| crystal | space group | system | experimental value | method | remark | result |
|---|---|---|---|---|---|---|
| AlIn<sub>4</sub>P<sub>4</sub>Sb | Imm2 | - | - | DFT-r2SCAN | - | cell volume per atom 26.2 Å^3/atom |
| Pd<sub>2</sub>GeO<sub>6</sub> | C2/m | - | - | DFT-r2SCAN | - | CBM effective mass 0.97 m_0 |
| NbTaSr<sub>4</sub>N<sub>2</sub>O<sub>6</sub> | Amm2 | - | - | TASK | - | median photon energy of the optical transitions 8.075 eV |
| Ga<sub>5</sub>Ru<sub>2</sub>Ba | Immm | - | - | N12 | - | near-Fermi-level density of states (DOS, window half-width ≈ 0.2 eV) 0.578 states/eV per atom |
| MoLiNa<sub>2</sub>O<sub>3</sub>F<sub>3</sub> | R3 | - | - | HSE06+BSE | - | electron–hole binding energy of the lowest direct excitonic state 3.732 eV; excitation energy of the lowest-lying bright excitonic state 3.582 eV |
| CO<sub>2</sub> | P4<sub>2</sub>/mnm | at a pressure of 1 GPa | CO2 (alpha-CO2 (cubic), Pa-3): highest zone-centre phonon 2344 cm⁻¹ (film, 65 K, infrared transmission spectroscopy) | PBEsol+D3 | without LO-TO splitting | maximum zone-center phonon frequency (no LO-TO splitting) 2364 cm-1 |
| PbGeSi | P-3m1 | (0001)-plane biaxial strain: -2.4% | - | DFT-PBEsol | - | cell volume per atom 26.0 Å^3/atom |
| AgKC<sub>2</sub>N<sub>2</sub> | R-3m | - | AgKC2N2 (P-31c): density 2.36 g/cm³ | DFT-r2SCAN | - | volumetric mass density 2.382 g/cc; average nearest-neighbour interatomic distance 1.587 Å; cell length a 4.122 Å; c lattice constant 28.29 Å; ⟨d<sub>NN</sub>⟩ (K site, 6-fold coordination) 2.824 Å |
| Rh<sub>3</sub>HfB | Pm-3m | - | - | DFT-r2SCAN | - | volumetric mass density 12.03 g/cc; average nearest-neighbour interatomic distance 2.218 Å; cell length a 4.096 Å; ⟨d<sub>NN</sub>⟩ (Hf site, 12-fold coordination) 2.896 Å |
| AlHg<sub>2</sub>CuSe<sub>4</sub> | Cm | - | - | PET-OMAD-S (machine-learned potential) | - | bulk modulus B<sub>0</sub> 52 GPa |
| Co<sub>4</sub>FeRu | Pmmm | - | - | PBEsol+SOC | - | near-Fermi-level density of states (DOS, window half-width ≈ 0.2 eV) 1.470 states/eV per atom; maximum spin magnetic moment on a single atom 2.456 μB; maximum on-site orbital magnetic moment (absolute value) 0.072 μB |
| ZrCuLa<sub>3</sub>S<sub>7</sub> | P6<sub>3</sub> | (10-10)-plane biaxial strain: +2.4% | - | PET-MAD-S 1.6 (machine-learned potential) | doubtful | energy difference ΔE with respect to the unstrained lattice 6.120 meV per atom; direction-averaged in-plane stress σ<sub>ip</sub> (positive for tension) 1.574 GPa |